Ge1 Pd1 Pt1 Si1 [Pmn2₁], -1% [001] uniaxial strain; DFT-PBE; cell volume per atom: 15.9 Å³/atom
S2 W1 [P6₃/mmc]; DFT (LDA); cell volume per atom: 17.2 Å³/atom; vs measured: volume 17.68 Å³/atom (diffraction)
CsCl-type SiRu; DFT-PBE; cell volume per atom: 12.7 Å³/atom
ordered Ge₀.₄Si₀.₆ [Imm2]; Tersoff (force field); cell volume per atom: 21.0 Å³/atom